When Ag$_2$GeHgS$_3$Te (010) (Cm) (8.0 Å film) is calculated with mBEEF, the calculated band gap is 1.65 eV. When LaGe (lanthanum monogermanide) (P2$_1$/m) is calculated with HSE06, the calculated band gap is 0.00 eV. In experiments on LaGe (Pnma), the band gap is 0 eV (metallic, no gap). When ordered GaAs$_{0.8}$Sb$_{0.2}$ (100) (I-4m2) (6.1 Å film) is calculated with r²SCAN, the calculated band gap is 0.21 eV. When In3AlAs4 (Amm2) is calculated with LAK, the calculated band gap is 1.02 eV. We ran r²SCAN on Bi$_2$Ga$_2$Sn (I4/mmm) and found that its calculated band gap is 0.00 eV. We ran HSE06 on the (110) surface of Ir5Co4 (I4/mmm) (11.0 Å film) (remark: not the ground state) and found that its calculated band gap is 0.00 eV. We ran HISS on Ca$_2$Pd$_6$Si (0001) (R-3m) (15.1 Å film) and found that its calculated band gap is 0.00 eV. We ran HISS on O3-sodium titanium disulfide (11-20) (R-3m) (10.4 Å film) and found that its calculated band gap is 0.00 eV. We ran HSE12 on Ca3Pt3Ni2PdGe6 (F222) and found that its calculated band gap is 0.00 eV. We ran HSE06 on AlCuSSe (Cc) and found that its calculated band gap is 2.71 eV. We ran HSE06 on the (11-20) surface of Ca2Cu2PAs (P-6m2) (8.1 Å film) and found that its calculated band gap is 1.35 eV. We ran HSE06 on half-Heusler AsCdNa and found that its calculated band gap is 0.21 eV. When Br$_4$Cs$_5$H (I4/mmm) is calculated with HISS+SOC, the calculated band gap is 4.01 eV. We ran PBEsol+DMFT on NbNiPZr (P2$_1$/m) and found that its calculated band gap is 0.00 eV. We ran HSE06 on a film, in (001) orientation, of C$_4$NbZr$_4$ (about 9 Å thick (on the ordered crystal's own axes), with B for the outermost C) and found that its calculated band gap is 0.00 eV. When Br$_{12}$GePb$_4$Sn (C2/m) is calculated with GW (G0W0 from r²SCAN), the calculated band gap is 3.08 eV. We ran HSE06 on a film, in (001) orientation, of In$_2$Mg$_5$Sn$_2$ (about 12 Å thick (on the ordered crystal's own axes), with Ga for the outermost In) and found that its calculated band gap is 0.00 eV. When the (110) surface of SrY3In2 (Pmc21) (9.3 Å film) is calculated with GGA-PBEsol, the calculated band gap is 0.00 eV. We ran HSE06+D3 on Sb2Se3 (P-3m1) and found that its calculated band gap is 0.59 eV. In experiments on Sb2Se3 (phase not stated), the band gap is 1.2 eV (direct, approximate value). We ran HSEsol on the (100) surface of Pt4Si (P4/nmm) (7.9 Å film) and found that its calculated band gap is 0.00 eV. When HfS$_2$ (hafnium disulfide) (R-3m) is calculated with HSE06+D3, the calculated band gap is 1.91 eV. In the lab, HfS2 (1T octahedral layered, P-3m1) shows a band gap of 1.96 eV. When BaGeN$_2$ (I-42d) is calculated with GGA-PBEsol, the calculated band gap is 2.50 eV. We ran HSE06 on the (010) surface of Rb2TiBr4I2 (C2/m) (15.0 Å film) and found that its calculated band gap is 2.39 eV. When KLaO$_6$Zr$_2$ (C2/m) is calculated with DD-RSH-CAM, the calculated band gap is 6.86 eV. When Nb$_2$Ta$_2$Ti (100) (C2/m) (6.7 Å film) is calculated with HSE06, the calculated band gap is 0.00 eV. We ran r²SCAN+SOC on the (010) surface of TaW2Mo (Immm) (6.7 Å film) and found that its calculated band gap is 0.00 eV. We ran HSE06 on the (11-20) surface of Ca3STe2 (P-3m1) (4.3 Å film) and found that its calculated band gap is 3.11 eV. When a 2D slab of Hf$_4$Se$_9$SnTe (Cm) (2 layers) is calculated with rVV10, the calculated band gap is 0.00 eV. We ran HSE06 on AlIn$_4$P$_3$Sb$_2$ (100) (I-4m2) (8.6 Å film) and found that its calculated band gap is 1.37 eV. When Ge$_2$La$_3$Ni$_2$ (100) (Immm) (10.6 Å film) is calculated with HSE06, the calculated band gap is 0.00 eV. We ran HSE06 on CsK$_2$O$_4$Os (100) (I-4m2) (9.6 Å film) and found that its calculated band gap is 0.62 eV. When HfMn$_2$ (P6$_3$/mmc) is calculated with HSE06, the calculated band gap is 0.00 eV.